First-principles data

DFT (PBEsol) run on aluminium antimonide, under biaxial strain of +1.5% in the (111) plane (remark: without LO-TO splitting) finished: highest Γ-point phonon frequency = 308 cm⁻¹ [experimental value: unstrained AlSb (F-43m): highest zone-centre phonon 319 cm⁻¹ (infrared reststrahlen reflectivity)]
DFT (PBEsol) run on TaCrC2 (space group R-3m), on the lattice of TaWC2 finished: density of states at the Fermi energy = 0.478 states/eV per atom, Fermi velocity averaged over the Fermi surface = 4.414 10⁵ m/s, spin polarisation in the vicinity of the Fermi level = 29.43 %, largest single-site spin moment (m_max) = 1.764 Bohr magnetons
HSE06@PBE run on magnesium dibromide, 2D slab finished: electron affinity χ = 2.1 eV
vdW-DF2 run on Zr4HfCN4 (space group R3m, No. 160), under biaxial strain of +3% in the (0001) plane finished: N(E) within ~0.2 eV of E_F = 0.316 states/eV per atom
r2SCAN+SOC run on NbTa2C3 (space group C2/m, No. 12) (remark: doubtful: it includes the strain energy of another functional's geometry) finished: ΔE_f = -0.7 eV per atom
DFT (PBE) run on NbZr2Hf2N5 (space group R-3m, No. 166) (remark: doubtful: it includes the strain energy of another functional's geometry) finished: ΔE_f = -1.6 eV per atom
DFT (PBEsol) run on Mg3Zn3N4 (space group P2/m, No. 10) (remark: doubtful: it includes the strain energy of another functional's geometry) finished: ΔE_f = -0.4 eV per atom
DFT (r2SCAN) run on double perovskite WCoBa2O6 finished: magnetic moment = 0.3 Bohr magnetons per atom [experimental value: saturation moment per atom 0.21 μB (in a saturating field, 1.6 K, pulsed-field magnetization)]
DFT (PBE) run on B2 LaMg (space group Pm-3m), +1% biaxial strain in the (110) plane finished: softest optical mode frequency at q = 0 (negative if unstable) = 184.6 cm⁻¹
MACE-MPA-0 (machine-learned potential) run on Zn2Cd5SSe6 (space group R3m, No. 160), under biaxial strain of +1.5% in the (10-10) plane finished: cell volume per atom = 28 Å³/atom
PBE+D3(BJ) run on Bi2Sb2S3Se3 (space group R3m, No. 160), under uniaxial strain of +1% in the [1-100] direction finished: cell volume per atom = 26 Å³/atom
rev-vdW-DF2 run on tungsten mononitride (space group P-6m2, No. 187), in the TaN lattice finished: calculated E_g = 0.0 eV
DFT (PBEsol) run on Al2AsSb (space group P-4m2, No. 115), under biaxial strain of +1% in the (001) plane finished: lattice parameter a = 4.227 Å, lattice constant c = 5.859 Å, mass per unit volume = 3.976 g cm⁻³, mean nearest-neighbour distance = 2.542 Å, shortest Sb–neighbor distance in the first coordination shell = 2.635 Å, distance from antimony to the furthest atom in its first coordination sphere = 2.635 Å
DFT (PBEsol) run on ZnMg3O4 (space group Cmmm, No. 65) finished: ΔE (vs. P4/mmm phase) = -0.45 meV/atom
PET-MAD-S 1.6 (machine-learned potential) run on Sc2ZnSiO6 (space group I4/m, No. 87) finished: cell volume per atom = 10 Å³/atom
DFT (PBEsol) run on SnCrCuS4 (space group Imma, No. 74), [100]–[001] shear strain: +4.5% finished: calculated minimum direct band gap = 0.297 eV [experimental value: unstrained SnCrCuS4 (cubic, Fd-3m): band gap 0.9 eV]